DFT results

Compound; Symmetry; System; Functional; Remark; Result; expt.
Sb2S6O21; P-1, No. 2; -; r2SCAN+rVV10; -; E_form -1.33 eV/atom; -
RbAuBr3; C2/m, No. 12; -; r2SCAN+rVV10, averaged at 300 K; -; average effective mass of holes 0.36 m_e; -
Ta2W5Ru; P4/mmm, No. 123; -; PBE; -; "ρ_calc 17.57 g cm⁻³; decomposition energy (negative if stable) 8 meV per atom; atomization energy per atom 8.26 eV/atom; DOS at the Fermi level 0.64 per eV per atom"; -
low-BaSi2O5; -; -; r²SCAN; -; "high-frequency dielectric constant ε∞ 2.63; lowest optical phonon frequency at Γ 53 cm⁻¹; frequency of the highest optical mode at the Γ point (LO–TO splitting included) 1175 cm⁻¹"; -
AgI3; P-6m2, No. 187; gap: HSE06, wavelength: 589, thickness: 500; r²SCAN; -; calculated Kane energy at the minimum direct band gap 0.00 eV; -
RhPdSi; P-62m; -; PBEsol; -; atomic volume 13.6 Å3/atom; -
LiZrON; P4/mmm; -; r²SCAN; -; net magnetization 0.00 μB/atom; -
rhombohedral MoS2; -; -; HSE06+D3, of the electrons alone, at long wavelengths; -; "linear birefringence 1.221; n 3.470"; "refractive index 4.6 (3-layer polytype, at 760 nm, in the basal plane, s-SNOM imaging of waveguide modes); MoS2 (layered, uniaxial, P63/mmc): size of the birefringence 1.34 (at 1550 nm, optically negative, spectroscopic ellipsometry)"
ZrCu5; F-43m; -; r²SCAN; -; atomic volume 13.2 Å3/atom; -
SrCd2Cl6; P-31m; -; r2SCAN+rVV10; -; E_form -1.90 eV/atom; -
SrCdS2; Pnma, No. 62; -; r²SCAN; -; net magnetization 0.00 μB/atom; -
BaTi2O5; C2/m, No. 12; -; r2SCAN with independent particles and HSE06's gap, where absorption reaches 1 per μm; by direct transitions alone, 0.59 eV above the indirect gap; E(α = 1 μm⁻¹) 3.97 eV; -
ordered In0.25Ga0.75Te; R3m, No. 160; -; a calculation of effective masses (r2SCAN on HSE06+D3's structure, without spin-orbit coupling); -; "average effective mass of holes 0.23 m_e; m*_DOS,e 0.58 m_e; effective electron mass mn* in the direction of lowest mass 0.24 m_e; heaviest principal electron mass 0.25 m_e; splitting between the lowest and next conduction bands at the conduction band minimum 0.51 eV; valence-band DOS effective mass 0.38 m_e"; -
NaNb3S6; P-31m; wavelength: 555, thickness: 200; r²SCAN; -; "minimum principal-axis plasma energy ħω_p,min 0.22 eV; principal plasma energy ratio ħω_p,mid/ħω_p,max 1; optical reflectivity at a wavelength of 555 nm 24 %; plasmonic FOM (−Re ε/Im ε) at 555 nm 0.00; lightness in CIE L*a*b* colour space 56; a* -3"; -
CoMnO4; Cmmm, No. 65; -; r2SCAN, harmonic; -; "frequency of the lowest-lying optic mode at the Brillouin-zone centre (r²SCAN, imaginary taken as negative) 126 cm⁻¹; maximum Γ-point phonon frequency ω_max (r²SCAN, no non-analytic term correction) 781 cm⁻¹; lowest wavenumber of the cell-doubling phonons calculated with r2SCAN (negative if imaginary) 146 cm⁻¹; frequency of the leading phonon instability in r²SCAN (negative, 0 if no mode is unstable) 0 cm⁻¹; ω_max (r2SCAN) 784 cm⁻¹; ⟨ωph⟩ (r2SCAN) 450 cm⁻¹"; -
SrBi; P63/mmc; -; r²SCAN; -; "spectral width of the transparent region above the lowest plasmon frequency 0.00 eV; hyperbolic window width ΔE 1.50 eV; metric chroma (C*) 6; lightness in CIE L*a*b* colour space 68; a* -2; colour coordinate b* -6"; -
NaLi2Br3; Cmc21, No. 36; -; r2SCAN, for one domain at 0 K; -; absolute value of the piezoelectric charge constant d33 along the c axis 73.4 pC/N; -
BiNbO4; I41/amd, No. 141; -; r²SCAN; -; atomic volume 15.7 Å3/atom; BiNbO4 (P-1): volume 13.55 Å³/atom (diffraction)
Cd3Co2O6; C2/m, No. 12; -; r²SCAN; -; E_form -1.22 eV/atom; -
ThSc3PbBi3; R3m, No. 160; -; PBEsol; -; "logarithmic average phonon frequency ω_log 11.0 meV; λep⟨(ħω)²⟩ 37 meV²"; -
Sc2AsSe; R-3m, No. 166; -; r²SCAN; -; E_form -1.76 eV/atom; -
LuMgPd2; P4/mmm, No. 123; wavelength: 633, thickness: 10; PBEsol; -; "metric chroma (C*) 8; solar absorptance of a flat surface 34 %; visible light transmittance of a film 10 nm thick 40 %; hyperbolic window width ΔE 0.00 eV; difference in %R between polarizations (λ = 633 nm) 26 points; mean absorption cross section per unit volume of a small sphere in water at wavelengths from 400 to 700 nm 29.5 μm² per μm³"; -
Zr6ZnBi2; P-62m, No. 189; -; phonons alone in r2SCAN, at 300 K; -; electron MFP at room temperature 6.8 nm; -
Y2PdIn; Fm-3m, No. 225; -; r²SCAN; -; atomic volume 24.2 Å3/atom; -